Computed values

With DFT (PBEsol), we obtain for monoclinic YHOSe (space group P2<sub>1</sub>/m) an atomic volume of 16.2 Å3/atom.
Calculations on tetragonal WCuNi<sub>2</sub> (space group I-4m2) with DFT (PBEsol) yield an atomic volume of 11.8 Å3/atom.
Calculations on trigonal LaYCN<sub>2</sub>O<sub>2</sub> (space group P3m1) (under an applied pressure of 15 GPa) with SevenNet-l3i5 (machine-learned potential) yield an atomic volume of 13.9 Å3/atom.
With HSE06 hybrid DFT, we obtain for rhombohedral Cu<sub>3</sub>Si<sub>2</sub> (space group R-3m) an atomic volume of 12.6 Å3/atom.
Calculations on cubic Be<sub>4</sub>IrIn (space group F-43m) with MS2 yield an atomic volume of 10.6 Å3/atom.
With DFT (PBEsol), we obtain for hexagonal NiIn (space group P6<sub>3</sub>/mmc) an atomic volume of 17.1 Å3/atom.
Calculations on rhombohedral CdAl<sub>4</sub>As<sub>4</sub>Te (space group R3m) with r2SCAN meta-GGA yield an atomic volume of 24.9 Å3/atom.
With r2SCAN meta-GGA, we obtain for rhombohedral Ca<sub>2</sub>SSe (space group R-3m) an atomic volume of 24.7 Å3/atom.
With DFT (PBEsol), we obtain for trigonal Fr<sub>6</sub>Te<sub>2</sub>SeS (space group P3) an atomic volume of 47.3 Å3/atom.
Calculations on ZrNiCuAl (space group P-6m2) with r2SCAN meta-GGA yield an atomic volume of 14.9 Å3/atom.
With DFT (PBEsol), we obtain for Au4SnIn (space group Cmmm) an atomic volume of 19.1 Å3/atom.
With LAK, we obtain for cubic ScNbAl<sub>4</sub> (space group F-43m) an atomic volume of 17.0 Å3/atom.
With DFT (PBEsol), we obtain for trigonal BAl<sub>3</sub>SbAs<sub>3</sub> (space group P3m1) an atomic volume of 22.0 Å3/atom.
With r2SCAN+rVV10, we obtain for monoclinic PdB<sub>2</sub>O<sub>4</sub> (space group C2/c) an atomic volume of 8.7 Å3/atom. Experimentally, PdB2O4 (I-42d) has a volume of 9.24 Å³/atom (diffraction).
With r2SCAN-L, we obtain for TaRh2Cu (space group Fm-3m) an atomic volume of 14.4 Å3/atom.
With PET-OMAD-S (machine-learned potential), we obtain for tetragonal Mg<sub>2</sub>ScPd<sub>3</sub> (space group P4/mmm) (-1.5% axial strain in the [110] direction) an atomic volume of 16.2 Å3/atom.
Calculations on monoclinic Cd<sub>2</sub>Zr<sub>3</sub>O<sub>8</sub> (space group C2/m) (-0.8% axial strain in the [001] direction) with PET-MAD-S 1.6 (machine-learned potential) yield an atomic volume of 14.1 Å3/atom.
Calculations on cubic ZrFe<sub>5</sub> (space group F-43m) with DFT (PBEsol) yield an atomic volume of 12.7 Å3/atom.
Calculations on rhombohedral MgSnBr<sub>6</sub> (space group R-3) (-3% biaxial strain parallel to (0001)) with SevenNet-0 (machine-learned potential) yield an atomic volume of 29.6 Å3/atom.
Calculations on tetragonal MgHgSn<sub>2</sub>P<sub>4</sub> (space group I-4) (-1.6% axial strain in the [001] direction) with HSE06 hybrid DFT yield an atomic volume of 25.0 Å3/atom.
Calculations on TiMnRhSi (space group F-43m) with MACE-MPA-0 (machine-learned potential) yield an atomic volume of 12.8 Å3/atom.
Calculations on rhombohedral SnGe (space group R-3m) (+1% biaxial strain parallel to (0001)) with GFN1-xTB (tight binding) yield an atomic volume of 28.9 Å3/atom.
Calculations on rhombohedral LaBi<sub>4</sub>AgS<sub>8</sub> (space group R3m) with r2SCAN meta-GGA yield an atomic volume of 29.0 Å3/atom.
With r2SCAN+D3(BJ), we obtain for hexagonal LiTaO<sub>2</sub> (space group P6<sub>3</sub>/mmc) an atomic volume of 9.3 Å3/atom.
With r2SCAN meta-GGA, we obtain for chalcopyrite magnesium silicon diphosphide (under an applied pressure of 0.5 GPa) an atomic volume of 20.6 Å3/atom. Experimentally, MgSiP2 (I-42d) at ambient pressure has a volume of 20.65 Å³/atom (diffraction).
Calculations on chalcopyrite ZnSiP2 (space group I-42d) (-1% uniaxial strain along [110]) with PET-OMat-S (machine-learned potential) yield an atomic volume of 19.2 Å3/atom.
Calculations on monoclinic K<sub>2</sub>GaCoO<sub>4</sub> (space group Pm) with r2SCAN meta-GGA yield an atomic volume of 17.3 Å3/atom.
Calculations on A15 Mo3Sn (space group Pm-3n) with optB88-vdW yield an atomic volume of 17.0 Å3/atom.
Calculations on trigonal GaInAsSb (space group P3m1) (+1.5% biaxial strain parallel to (11-20)) with PET-MAD-S 1.6 (machine-learned potential) yield an atomic volume of 29.3 Å3/atom.
With r2SCAN meta-GGA, we obtain for MgZn4Te5 (space group I-4m2) an atomic volume of 29.6 Å3/atom.
With DFT (PBEsol), we obtain for B2 calcium monotelluride (under an applied pressure of 1.5 GPa) an atomic volume of 28.0 Å3/atom. In the lab, CaTe (Fm-3m) at ambient pressure shows a volume of 31.93 Å³/atom (diffraction).
With r2SCAN meta-GGA, we obtain for Heusler FeCo2Ge (space group Fm-3m) (+1.2% uniaxial strain along [110]) an atomic volume of 11.7 Å3/atom.